Computed values

1. 8H-ZnS, at 2 GPa: Stillinger-Weber (force field) volume 19 A^3/atom [expt.: ZnS (8-layer polytype, P63mc) at ambient pressure: volume 19.71 Å³/atom (diffraction)]
2. orthorhombic TiVO<sub>4</sub> [Pmc2<sub>1</sub>]: r2SCAN mean density of states in a window of roughly ±0.4 eV centred on E<sub>F</sub> 0.125 states/eV per atom, spin polarization near the Fermi level 98.22 %, maximum site-projected spin moment 1.056 μ_B
3. ZrNb2Co2Pd7 [Pmmn]: PBE maximum site-projected spin moment 0.350 μ_B
4. tetragonal ordered Hf<sub>0.25</sub>Zr<sub>0.75</sub>O<sub>2</sub> [P-4m2], +1.6% uniaxial deformation along [110]: PBEsol CBM effective mass 0.80 m_0
5. TiRuO4 [Pmn21], -2.25% uniaxial strain along [001]: PBEsol a 3.019 Å, unit-cell parameter b 9.199 Å, cell length c 4.461 Å, mass per unit volume 5.709 g/cm3, mean NN distance 1.942 Å, shortest O nearest-neighbour distance 1.908 Å
6. Ag5AuSn2 [Amm2], on the lattice of Cu5AuSn2: PBE calculated band gap E<sub>g</sub> 0.0 eV
7. tetragonal ordered Ba<sub>0.5</sub>Sr<sub>0.25</sub>Ca<sub>0.25</sub>TiO<sub>3</sub> [I4/mmm], under biaxial strain of -1% in the (110) plane: rigid-ion Morse (force field) volume 12 A^3/atom
8. tetragonal Sr<sub>2</sub>FeVO<sub>6</sub> [P4/mmm]: PBEsol a 3.812 Å, cell length c 7.599 Å, mass per unit volume 5.686 g/cm3, mean NN distance 2.037 Å, shortest V nearest-neighbour distance 1.850 Å, d<sub>max</sub> from V to its first coordination shell 1.906 Å
9. cubic Pb<sub>2</sub>ZrNbO<sub>6</sub> [Fm-3m], +2.25% shear deformation between [110] and [001]: PBEsol mean density of states in a window of roughly ±0.2 eV centred on E<sub>F</sub> 0.368 states/eV per atom
10. HfVN2F2 [Pm], +2.25% shear strain between [100] and [010]: HSE06 net spin moment 0.2 Bohr magnetons per atom
11. tetragonal SnCdO<sub>2</sub> [P4mm], at 4 GPa: PBE+D3(BJ) (remark: doubtful: the gap is so narrow that the bands may be inverted) hole effective mass (harmonic mean over directions) 0.534 m_0
12. trigonal Mn2AsBr [P3m1], at 2 GPa: r2SCAN+rVV10 net spin moment 0.0 Bohr magnetons per atom
13. hexagonal MoN [P6<sub>3</sub>/mmc], under biaxial strain of +1.6% in the (0001) plane, other dimensions fixed: r2SCAN mean density of states in a window of roughly ±0.2 eV centred on E<sub>F</sub> 0.382 states/eV per atom, strain energy per atom 12.97 meV atom⁻¹, direction-averaged in-plane stress σ<sub>ip</sub> (positive for tension) 12.52 GPa
14. monoclinic ordered Ge<sub>0.75</sub>Si<sub>0.25</sub>O<sub>2</sub> [C2/m], +1.5% shear deformation between [100] and [010]: PBEsol calculated smallest valence-to-conduction band gap at the same k-point 2.243 eV
15. orthorhombic ordered Hf<sub>0.5</sub>Ti<sub>0.5</sub>Si<sub>2</sub> [Amm2], +1.2% uniaxial deformation along [100]: PBEsol d<sub>max</sub> from Si to its first coordination shell 2.766 Å, mean ε<sub>trans</sub> -0.325 %
16. monoclinic ordered ZnGe<sub>0.5</sub>Si<sub>0.5</sub>N<sub>2</sub> [Pc], under biaxial strain of -3% in the (010) plane: PET-MAD-S 1.6 (machine-learned potential) strain energy per atom 25.90 meV atom⁻¹, direction-averaged in-plane stress σ<sub>ip</sub> (positive for tension) -13.11 GPa